First-principles data

| Crystal | Space group | Case | measured | Theory | Remark | Result |
|---|---|---|---|---|---|---|
| Rh6ZnAgGa4 | I4/mmm | - | - | PET-OMat-S (machine-learned potential) | - | speed of sound (shear waves, polycrystal) 2.649 km s⁻¹; Debye temperature from elastic wave velocities 363.5 K |
| orthorhombic WMoIrCo | Pmmm | -1.2% biaxial strain in the (001) plane | - | DFT-LDA | - | density of states within about 0.2 eV of the Fermi energy 0.606 states/eV per atom; mean Fermi velocity ⟨vF⟩ 5.567 10⁵ m/s |
| rhombohedral Ta2ZnC | R-3m | - | - | r2SCAN+D3(BJ) | - | formation enthalpy -0.4 eV per atom |
| trigonal Ag2ZrF6 | P-31m | - | - | r2SCAN meta-GGA | - | static dielectric constant ε0 9 |
| tetragonal Ge3Sn2SeTe4 | I4mm | - | - | PBE0-1/3+SOC | doubtful | calculated energy band gap 0.9 eV |
| wurtz-stannite Ag2CdSiS4 | - | +1.2% biaxial strain in the (010) plane | - | DFT (PBEsol) | doubtful | mean electronic dielectric constant ε∞ 6.846; polarization-averaged long-wavelength refractive index 2.616 |
| hexagonal CuPd | P-6m2 | - | - | DFT (PBEsol) | without LO-TO splitting | maximum zone-center phonon frequency (no LO-TO splitting) 249 cm^-1 |
| orthorhombic SrPtSb2 | Cmmm | - | - | HSE06 hybrid DFT | without LO-TO splitting | maximum zone-center phonon frequency (no LO-TO splitting) 190 cm^-1 |
| rhombohedral silicon phosphide (SiP) | R3m | at 2 GPa | SiP (Cmc21) at ambient pressure: band gap = 1.71 eV | r2SCAN+rVV10 | doubtful: the gap is so narrow that the bands may be crossed or inverted | calculated energy band gap 0.1 eV |
| cubic Ba4Te3O | Pm-3m | - | - | rMS-RPBEl | - | harmonic average of the effective mass of holes over crystal directions 1.433 m₀ |
| tetragonal Cs2Ba2AsSb | P4mm | - | - | HSE06 hybrid DFT | - | calculated minimum direct energy gap 1.483 eV |
| trigonal Ge2SnS2Te | P3m1 | - | - | DFT (PBEsol) | - | a-axis lattice constant 3.991 Å; c-axis length 10.00 Å; volumetric mass density 5.485 g cm⁻³; mean distance to the closest neighbouring atom 2.721 Å |
| Ca2AuB | R3m | - | - | DFT-LDA | - | (ρλ)_ab 15.43 10⁻¹⁶ Ω m² |
| Y2RuPtZn | Imm2 | - | - | HSEsol | - | atomic volume 20 Å3/atom |
| MgTi2O4 | Fd-3m | +3% biaxial strain in the (110) plane | - | LDA+U | - | density of states within about 0.4 eV of the Fermi energy 0.571 states/eV per atom |
| antiperovskite Ti3InN | - | - | - | HISS | - | lowest zone-centre optic mode frequency (negative when imaginary) 32.38 cm^-1 |
| PCl3 | P63 | at 1.5 GPa | - | DFT-LDA | without LO-TO splitting | maximum zone-center phonon frequency (no LO-TO splitting) 491 cm^-1 |
| MgZnS2 | R3m | -1.5% biaxial strain in the (0001) plane | - | r2SCAN meta-GGA | - | strain-induced change in total energy 4.231 meV per atom; mean biaxial stress (tension positive) -2.106 GPa |
| orthorhombic NbRuIrCo | Pmmm | -0.8% biaxial strain in the (001) plane | - | DFT (PBEsol) | - | density of states within about 0.2 eV of the Fermi energy 0.848 states/eV per atom; mean Fermi velocity ⟨vF⟩ 4.090 10⁵ m/s; strain-induced change in total energy 2.543 meV per atom; mean biaxial stress (tension positive) -3.725 GPa |
| tetragonal Rh2GaB2 | I4/mmm | - | - | r2SCAN meta-GGA | - | density of states within about 0.2 eV of the Fermi energy 0.306 states/eV per atom; direction-averaged ωp 4.334 eV; intraband plasma energy for polarisation parallel to the basal plane 4.959 eV; Drude ħω_p (c-axis component) 2.677 eV; orientationally averaged ρλ figure of merit 13.36 10⁻¹⁶ Ω m²; (ρλ)_ab 10.08 10⁻¹⁶ Ω m² |
| SnCSi6 | Cm | - | - | HISS | - | atomic volume 19 Å3/atom |
| tetragonal YSi2NbO8 | I-4 | - | - | DSH+SOC | - | calculated energy band gap 5.3 eV |
| K2LiAs | R3m | on the lattice of K2LiSb | - | HSE06 hybrid DFT | - | calculated minimum direct energy gap 0.855 eV |
| tetragonal ordered AlAs0.5Sb0.5 | P-4m2 | -1.5% uniaxial strain along [110], other dimensions held | - | HSE06 hybrid DFT | - | calculated minimum direct energy gap 1.321 eV; strain-induced change in total energy 1.890 meV per atom; uniaxial normal stress (compression negative) -1.518 GPa |